{"formula": "trigonal BaNbSb2O8", "sg": "P-3m1", "xc": "MACE-MPA-0 (machine-learned potential)", "C11 [GPa]": 60.42, "C12 [GPa]": 51.51, "C13 [GPa]": 20.46, "C33 [GPa]": 68.22, "C44 [GPa]": 6.73}
{"formula": "rhombohedral Zn2CrAl3O8", "sg": "R-3m", "xc": "r²SCAN", "average volume per atom [Å³ per atom]": 9.7}
{"formula": "γ′-AlCo3", "case": "biaxially strained by +3% in the (001) plane, cell otherwise fixed", "xc": "PET-OMat-S (machine-learned potential)", "E_strain [meV per atom]": 21.70, "direction-averaged in-plane stress σ_ip (positive for tension) [GPa]": 9.591}
{"formula": "monoclinic MnPSe4", "sg": "C2/m", "xc": "PBEsol+DMFT", "maximum PM-phase persistent d-shell moment [Bohr magnetons]": 2.562, "largest instantaneous d-shell moment m_inst [Bohr magnetons]": 2.932}
{"formula": "tetragonal Ta2In", "sg": "I4/mmm", "xc": "GGA-PBEsol", "C13 [GPa]": 107.4, "C33 [GPa]": 217.5, "C44 [GPa]": 114.6, "Voigt-Reuss-Hill Poisson ratio ν_VRH": 0.298}
{"formula": "H8NC3Cl", "sg": "P21/c", "case": "+1.2% uniaxial strain along [010]", "xc": "GGA-PBEsol", "lowest optical-branch frequency at the BZ center (negative for an imaginary mode) [cm⁻¹]": 33.03, "mean electronic dielectric constant ε_∞": 2.564, "directionally averaged long-wavelength refractive index": 1.601}
{"formula": "hexagonal MgZnGe", "sg": "P6_3/mmc", "xc": "PET-OMAD-S (machine-learned potential)", "remark": "without LO-TO splitting", "highest phonon wavenumber at q = 0 (without LO–TO splitting) [cm⁻¹]": 263}
{"formula": "Hg3PI3", "sg": "Pm", "xc": "GGA-PBEsol", "directional harmonic mean hole mass ⟨1/m_h*⟩⁻¹ [m_0]": 0.211, "G_Hill [GPa]": 6.13, "Hill-averaged Young's modulus [GPa]": 16.40, "Voigt-Reuss-Hill Poisson ratio ν_VRH": 0.338, "longitudinal sound velocity v_l (polycrystalline) [km/s]": 1.916}
{"formula": "tetragonal Hf4FeIr3", "sg": "I4/mmm", "xc": "GGA-PBEsol", "C44 [GPa]": 72.23, "maximum site-projected spin moment [Bohr magnetons]": 1.417}
{"formula": "monoclinic SnSeTe", "sg": "C2/m", "xc": "rVV10", "average volume per atom [Å³ per atom]": 29.7}
{"formula": "InAl2B2BiSb4", "sg": "Imm2", "xc": "MACE-MPA-0 (machine-learned potential)", "formation energy per atom [eV per atom]": 0.23}
{"formula": "trigonal ordered Al0.5Ga0.5N", "sg": "P3m1", "case": "-1.2% [11-20] uniaxial strain", "xc": "GGA-PBEsol", "directional harmonic mean hole mass ⟨1/m_h*⟩⁻¹ [m_0]": 0.611, "E_strain [meV per atom]": 1.520, "uniaxial stress (+ tensile, − compressive) [GPa]": -3.642}
{"formula": "gray As", "sg": "R-3m", "case": "+1% [1-100] uniaxial strain", "xc": "rVV10", "average volume per atom [Å³ per atom]": 23.9, "experiment": "unstrained As (R-3m): volume = 21.30 Å³/atom (4 K, diffraction)"}
{"formula": "WCrNi6", "sg": "Pmm2", "case": "-1% uniaxial strain along [010]", "xc": "GGA-PBEsol", "cell length a [Å]": 4.116, "b-axis lattice constant [Å]": 4.898, "c-axis lattice parameter [Å]": 4.363, "mass density [g/cm³]": 11.10, "nearest-neighbor distance averaged over all atoms [Å]": 2.423, "minimum distance from Cr to its nearest neighbors [Å]": 2.450}
{"formula": "NiPd2CuSn4", "sg": "C2/m", "xc": "HISS", "calculated bandgap energy [eV]": 0.00}
{"formula": "chalcopyrite CuInSe2", "sg": "I-42d", "case": "+3.6% shear strain between [001] and [100]", "xc": "r²SCAN", "nearest-neighbor distance averaged over all atoms [Å]": 2.468, "minimum distance from Cu to its nearest neighbors [Å]": 2.419, "longest Cu bond length in the first coordination shell [Å]": 2.430}
{"formula": "BaCa2InO4F", "sg": "I4/mcm", "case": "on the lattice of BaCa2GaO4F", "xc": "HSE", "calculated minimum direct band gap [eV]": 5.067}
{"formula": "cubic TiTcNiAl", "sg": "F-43m", "case": "in the TiTcPtAl lattice", "xc": "MS2", "near-Fermi-level density of states (DOS, window half-width ≈ 0.2 eV) [states/eV per atom]": 0.122, "maximum site-projected spin moment [Bohr magnetons]": 0.000}
{"formula": "tetragonal BaRuO4", "sg": "I4_1/a", "xc": "HSE", "remark": "not the ground state", "calculated bandgap energy [eV]": 2.12}
{"formula": "orthorhombic Li2SiSe3", "sg": "Cmc2_1", "xc": "HSE", "formation energy per atom [eV per atom]": -0.99}
{"formula": "trigonal Al3As2Sb", "sg": "P31m", "case": "in the Ga3As2Sb lattice", "xc": "SOGGA11", "calculated bandgap energy [eV]": 0.93}
{"formula": "Si2C3", "sg": "R3m", "case": "at 4 GPa", "xc": "DFT-LDA", "calculated bandgap energy [eV]": 0.00}
{"formula": "orthorhombic Y4CoCuS2", "sg": "Amm2", "case": "-1.5% (001) biaxial strain", "xc": "r²SCAN", "cell length a [Å]": 3.895, "b-axis lattice constant [Å]": 3.791, "c-axis lattice parameter [Å]": 22.38, "mass density [g/cm³]": 5.450, "nearest-neighbor distance averaged over all atoms [Å]": 2.676, "minimum distance from Cu to its nearest neighbors [Å]": 2.465}
{"formula": "tetragonal Cu4AgAl5", "sg": "P4/mmm", "xc": "HSE", "calculated bandgap energy [eV]": 0.00}
{"formula": "monoclinic C3H9ISn", "sg": "P2_1/m", "case": "external pressure of 1.5 GPa", "xc": "rVV10", "remark": "without LO-TO splitting", "highest phonon wavenumber at q = 0 (without LO–TO splitting) [cm⁻¹]": 3103}
{"formula": "cubic CrPd12", "sg": "Im-3", "xc": "rVV10", "remark": "not the ground state", "magnetic moment [Bohr magnetons per atom]": 0.07}
{"formula": "tetragonal Pd4Zn3Al", "sg": "I4/mmm", "xc": "HSE", "calculated bandgap energy [eV]": 0.00}
{"formula": "orthorhombic ZrPb", "sg": "Cmcm", "xc": "TM", "remark": "doubtful: it includes the strain energy of another functional's geometry", "formation energy per atom [eV per atom]": -0.15}
{"formula": "rhombohedral CrFeCo4Al2", "sg": "R-3m", "xc": "PBEsol+SOC", "near-Fermi-level density of states (DOS, window half-width ≈ 0.2 eV) [states/eV per atom]": 0.609, "maximum site-projected spin moment [Bohr magnetons]": 2.693, "maximum absolute m_orb over all atomic sites [Bohr magnetons]": 0.051}
{"formula": "rhombohedral Ti2SiN", "sg": "R-3m", "xc": "r²SCAN", "average volume per atom [Å³ per atom]": 12.5}
{"formula": "Sn4C2TeSe", "sg": "P-6m2", "case": "at 3 GPa", "xc": "r²SCAN", "near-Fermi-level density of states (DOS, window half-width ≈ 0.2 eV) [states/eV per atom]": 0.365}
{"formula": "rhombohedral Y6WS12", "sg": "R-3", "xc": "GGA-PBEsol", "effective mass of electrons [m_0]": 0.69}